Computed values

compound  symmetry  case  functional  remark  highest phonon wavenumber at q = 0 (without LO–TO splitting) [cm⁻¹]  observed
δ′-niobium(III) nitride  -  biaxially strained by -0.5% in the (0001) plane  GGA-PBE  without LO-TO splitting  638  -
ScBiO3  R3c  -  GGA-PBEsol  without LO-TO splitting  649  -
AuScSe2  P3m1  biaxially strained by +2.4% in the (11-20) plane  GGA-PBEsol  without LO-TO splitting  281  -
WTeSe  -  ultrathin sheet, under an in-plane biaxial strain of +1.5%  Stillinger-Weber (force field)  without LO-TO splitting  339  -
CuSbPI  P3m1  -  PBE+D3(BJ)  without LO-TO splitting  273  -
YLaAl2O6  P-3m1  -  MACE-MPA-0+D3(BJ) (machine-learned potential)  without LO-TO splitting  851  -
TiAlB4  Pmmm  -  PET-OMat-S (machine-learned potential)  without LO-TO splitting  941  -
GaAlAs2  P-4m2  -  GGA-PBEsol  without LO-TO splitting  383  -
MgSiO3  C2/m  -  rigid-ion Morse (force field)  without LO-TO splitting  924  MgSiO3 (R-3): highest zone-centre phonon = 802 cm⁻¹ (powder, 293 K, Raman spectroscopy)
InAlAsSb  Pmm2  biaxially strained by +1% in the (001) plane  PET-MAD-S 1.6 (machine-learned potential)  without LO-TO splitting  322  -
ZrSe2 (zirconium(IV) selenide)  P-3m1  -  r²SCAN+rVV10  without LO-TO splitting  252  -
h-TiAl2  -  +2.4% [100] uniaxial strain, lateral dimensions fixed  PET-OMat-S (machine-learned potential)  without LO-TO splitting  336  -
Ge7C  Cm  -  PET-OMat-S (machine-learned potential)  without LO-TO splitting  594  -
InGaSSe  P-6m2  -  r²SCAN+rVV10  without LO-TO splitting  326  -
cubic strontium titanium trioxide  -  +1% strain applied along the [001] axis  PET-OMAD-S (machine-learned potential)  without LO-TO splitting  519  unstrained SrTiO3 (cubic perovskite, Pm-3m): highest zone-centre phonon = 544 cm⁻¹ (single crystal, 300 K, infrared ellipsometry)
CdHgSSe  R3m  -1.5% strain applied along the [0001] axis  Stillinger-Weber (force field)  without LO-TO splitting  347  -
RhNiAl2  P4/mmm  -  PET-OMat-S (machine-learned potential)  without LO-TO splitting  387  -
NbSSe  -  ultrathin sheet  GFN1-xTB (tight binding)  without LO-TO splitting  327  -
cubic SrHfO3  Pm-3m  -  GGA-PBEsol  without LO-TO splitting  597  -
Au2In  P63/mmc  -  GGA-PBEsol  without LO-TO splitting  152  -
YSc2Al2N5  Imm2  -  LDA  without LO-TO splitting  739  -
BaPbGe2O6  P4/mmm  -  MACE-MPA-0 (machine-learned potential)  without LO-TO splitting  530  -
CsCl-type RuTi  -  -  LDA  without LO-TO splitting  233  -
dhcp aluminium  -  biaxially strained by +1% in the (0001) plane  CHGNet 0.3.0 (machine-learned potential)  without LO-TO splitting  137  -